According to PET-OMAD-S (machine-learned potential), zinc silicon nitride [R3m] (-1.5% uniaxial strain along [11-20]) has a volume of 10 A^3/atom.

At the MACE-MPA-0 (machine-learned potential) level, Co<sub>7</sub>FeNi<sub>8</sub> [Fmmm] shows a volume of 11 A^3/atom.

At the GGA-PBE level, GeSiW [I4mm] (-1.5% biaxial strain in the (001) plane) shows a volume of 14 A^3/atom.

In experiments on unstrained Si3N4 (P31c), the volume is 10.49 Å³/atom (diffraction). At the MACE-MPA-0 (machine-learned potential) level, alpha-silicon nitride (-2.4% biaxial strain in the (10-10) plane) shows a volume of 10 A^3/atom.

At the GGA-PBE level, GeHf<sub>3</sub>O<sub>8</sub> [P4/mmm] shows a volume of 11 A^3/atom.

At the CHGNet 0.3.0 (machine-learned potential) level, cadmium tin arsenide [P3m1] (at 2 GPa) shows a volume of 28 A^3/atom.

According to MACE-MPA-0 (machine-learned potential), Al<sub>5</sub>As<sub>4</sub>P [I-4m2] has a volume of 23 A^3/atom.

According to vdW-DF2, MoW [Cmmm] has a volume of 17 A^3/atom.

At the PET-MAD-S 1.6 (machine-learned potential) level, GeSi5N8 [Pm] (-1.5% uniaxial strain along [001]) shows a volume of 11 A^3/atom.

At the SevenNet-l3i5 (machine-learned potential) level, Ba<sub>3</sub>Nb<sub>2</sub>O<sub>9</sub>Sn [Cmmm] shows a volume of 15 A^3/atom.

According to GGA-PBE, Li2AlBZrO6 [R3m] has a volume of 13 A^3/atom.

At the PET-MAD-S 1.6 (machine-learned potential) level, AlGaO<sub>3</sub> [Cm] shows a volume of 10 A^3/atom.

Experiment gives Fe3Ga (Pm-3m) a volume of 12.67 Å³/atom (diffraction). At the MACE-MPA-0 (machine-learned potential) level, L12 Fe<sub>3</sub>Ga shows a volume of 12 A^3/atom.

At the rev-vdW-DF2 level, Hg3In2S6 [P3m1] (+2% uniaxial strain along [11-20]) shows a volume of 25 A^3/atom.

According to PET-MAD-S 1.6 (machine-learned potential), CN<sub>3</sub>Zr<sub>6</sub> [R3] (+1.5% uniaxial strain along [0001]) has a volume of 15 A^3/atom.

At the MACE-MPA-0 (machine-learned potential) level, MgTe<sub>4</sub>Zn<sub>3</sub> [Cm] shows a volume of 31 A^3/atom.

At the PET-OMAD-S+D3(BJ) (machine-learned potential) level, As<sub>2</sub>Ga<sub>3</sub>Sb [I-4m2] shows a volume of 24 A^3/atom.

In experiments on unstrained Cu (Fm-3m), the volume is 11.81 Å³/atom (diffraction). According to PBE+rVV10L, copper (+2% uniaxial strain along [111]) has a volume of 12 A^3/atom.

At the vdW-DF-cx level, GaInSb<sub>2</sub> [P3m1] shows a volume of 33 A^3/atom.

At the GGA-PBEsol level, LuGdTe2 [R-3m] shows a volume of 28 A^3/atom.

According to GGA-PBEsol, PtCuAl [Imma] has a volume of 14 A^3/atom.

Experiment gives LaBO3 (Pnma) at ambient pressure a volume of 12.52 Å³/atom (diffraction). At the SevenNet-0 (machine-learned potential) level, lambda-lanthanum borate (at 6 GPa) shows a volume of 12 A^3/atom.

According to PBE+D3(BJ), BrPTi [P3m1] has a volume of 21 A^3/atom.

According to PBE+U, F<sub>6</sub>LiPdV [P-31c] has a volume of 12 A^3/atom.

According to CHGNet 0.3.0 (machine-learned potential), Co<sub>3</sub>Ir<sub>2</sub> [Immm] (-1.5% biaxial strain in the (001) plane) has a volume of 12 A^3/atom.

At the optB86b-vdW level, FeNiPdPt [Pmmm] shows a volume of 13 A^3/atom.

At the MACE-MPA-0 (machine-learned potential) level, O<sub>9</sub>Pb<sub>3</sub>SnTi<sub>2</sub> [P4/mmm] shows a volume of 13 A^3/atom.

According to GGA-PBEsol, Fe<sub>7</sub>O<sub>8</sub> [R-3m] (-1.5% uniaxial strain along [0001]) has a volume of 10 A^3/atom.

At the PET-OMAD-S (machine-learned potential) level, Ag<sub>2</sub>Pd [Immm] (at 6 GPa) shows a volume of 15 A^3/atom.

At the PET-OMat-S+D3(BJ) (machine-learned potential) level, double perovskite Ba<sub>2</sub>NbO<sub>6</sub>Sc (+0.8% biaxial strain in the (001) plane) shows a volume of 14 A^3/atom.

According to GGA-PBE, AlO<sub>8</sub>VZn<sub>4</sub> [P2/m] (+0.8% uniaxial strain along [001]) has a volume of 11 A^3/atom.

According to GGA-PBEsol, Al5InGa2Sb2As6 [Pm] (+1% uniaxial strain along [010]) has a volume of 25 A^3/atom.